Computed values

ordered Sn0.75Ge0.25Te(10-14) slab (R3m) / r²SCAN+rVV10 / E_surf: 0.39 J/m2
MgGa11Nb3O24 (Cm) / r²SCAN / bulk modulus B: 163 GPa
Ba3Nb6Si4O26 (P31m) / Meep, on r²SCAN with the gap of HSE06 / extinction ratio of the wire-grid polariser at a wavelength of 193 nm: 39.0 dB / WGP transmittance at 193 nm: 28 %
Ag7Mn (Fm-3m) / r²SCAN / formation energy per atom: 0.04 eV/atom
InSbS3 (R3m) / r²SCAN+rVV10 / lowest optical phonon frequency at Γ: 50 1/cm / maximum zone-center phonon frequency with LO-TO splitting: 295 1/cm / mean polar phonon frequency: 102 1/cm
BeSiP2 (I-42d), temperature: 300, mass of: Si, mass: 72.6 / Boltzmann equation in r²SCAN, with Si's mass set to 72.6 / share of κ_lat due to interband phonon tunnelling at 300 K (r2SCAN, Boltzmann equation, mass substitution on one element): 0.26 % / four-phonon scattering fraction for heat-carrying modes at 300 K from the Boltzmann transport equation with r2SCAN and an altered atomic mass for one element: 5.6 % / phonon MFP at 50% κL accumulation at 300 K from the r2SCAN BTE with the atomic mass of one element modified: 540.4 nm / a-axis lattice thermal conductivity κ_lat at 300 K with mass substitution on one element (r2SCAN, phonon BTE): 84.19 W/m-K / b-axis lattice thermal conductivity at 300 K (BTE, r2SCAN) with the atomic mass of one element changed: 84.19 W/m-K / c-axis lattice thermal conductivity at 300 K from the Boltzmann transport equation in r2SCAN with the atomic mass of one element altered: 92.19 W/m-K
AgTaO3 (R-3c) / r²SCAN+rVV10 / G-modulus: 79 GPa / E-modulus: 210 GPa
LiMo2O6 (R3) / r²SCAN+rVV10 / ωp,a: 3.93 eV / plasma frequency along the b axis: 3.93 eV / plasma frequency along the c axis: 4.32 eV / maximum plasma frequency over all directions: 4.32 eV
Au3FeCo2O6 (C2/m) / r²SCAN+U / atomic volume: 11.5 Å3/atom
WCs2O2Cl2F2 (Imm2) / HSE06 / calculated bandgap energy: 5.22 eV
(C2H6)(CH4)(HCl)2(PCl2F) (P-1), (101)-oriented surface / r²SCAN+rVV10 / E_surf: 0.08 J/m2
Ga2ZnGeN4 (Cmc21) / G0W0 with spin-orbit coupling / calculated bandgap energy: 3.11 eV [measured: Ga2ZnGeN4 (alloy, P63mc): band gap = 3.02 eV]